Computed values

ordered Cd0.2Zn0.8S0.4Se0.6 [R3m] by HSE06 → calculated bandgap 2.38 eV
Hf3N4 [C2/m] by LDA → calculated bandgap 0.86 eV; vs experiment: Hf3N4 (cubic Th3P4 type, I-43d): band gap = 1.8 eV (nearly direct; spectroscopy combined with theory, soft X-ray spectroscopy)
BeO [F-43m], +1.5% biaxial strain in the (001) plane by HSE06 → calculated bandgap 8.40 eV; vs experiment: unstrained BeO (wurtzite, P63mc): band gap = 10.59 eV
BBr3 [P6_3/m] by DD-PBE0 → calculated bandgap 6.99 eV
Rb2TeS2 [Cmc2_1] by LDA → calculated bandgap 0.99 eV
Au2Ni3AgIn2 [C222] by HSE06 → calculated bandgap 0.00 eV
B1 ScSe, -0.75% isotropic strain within the (110) plane by HSE06 → calculated bandgap 0.00 eV
NaHF2 [Pnnm] by GW (G0W0@r²SCAN) → calculated bandgap 12.19 eV
Ba2CaS3 [P-3m1] by HSE06 → calculated bandgap 3.05 eV
Lu2AsBi [R-3m], constrained to the La2AsBi lattice by optB86b-vdW → calculated bandgap 0.00 eV
LiBa2AgBr6 [R3] by r²SCAN+SOC → calculated bandgap 3.61 eV
CuBi2F8 [C2/m] by B1WC → calculated bandgap 2.97 eV
FeCo3Cu2 [P2/m] by GGA-PBEsol → calculated bandgap 0.00 eV
CdGa2HfO6 [P-3m1] by M06-HF → calculated bandgap 9.96 eV
ZrVSn [P4/nmm] by HSE06 → calculated bandgap 0.00 eV
MnSbO2I [P2_1/m], constrained to the CdSbO2I lattice by LDA → calculated bandgap 1.70 eV
Ti3Os [Immm] by r²SCAN+rVV10 → calculated bandgap 0.00 eV
ScInN2 [P4/nmm] by r²SCAN → calculated bandgap 0.86 eV
NaMoTl2F6 [Fm-3m], +1% isotropic strain within the (111) plane by EV93 → calculated bandgap 1.65 eV
Al6N5P [P31m], -1.2% isotropic strain within the (0001) plane by LAK → calculated bandgap 4.32 eV
Ti3Te [Pm-3m] by PBEsol+DMFT → calculated bandgap 0.00 eV
PbZrO3 [R-3c] by GW (G0W0@HSE06) → calculated bandgap 3.85 eV
Li2MgBr4 [Cmmm], +0.75% shear strain between [100] and [001] by PBE0 → calculated bandgap 6.54 eV
SrPd2Al3 [P6/mmm] by AM05 → calculated bandgap 0.00 eV
Re3Si [Pm-3n] by PBEsol+SOC → calculated bandgap 0.00 eV
ZrMoS2Te2 [P3m1] by r²SCAN+rVV10 → calculated bandgap 0.00 eV
SrSiN2 [I-42d] by revM06 → calculated bandgap 6.34 eV; vs experiment: SrSiN2 (P21/c): band gap = 4.2 eV (powder, diffuse reflectance)
Sc2InAl3N6 [P-3m1], +0.8% isotropic strain within the (0001) plane by HSE06 → calculated bandgap 2.41 eV
LiZn2InO4 [I-42m] by DD-RSH-CAM → calculated bandgap 4.12 eV
ordered Hf0.25Zr0.25Ti0.5TaGe [Amm2], 4 GPa by HSE06 → calculated bandgap 0.00 eV
Sc2InN3 [I4/mmm], +0.75% isotropic strain within the (001) plane by evGW0@PBEsol → calculated bandgap 1.75 eV
PtZnAg2 [P-6m2] by r²SCAN+SOC → calculated bandgap 0.00 eV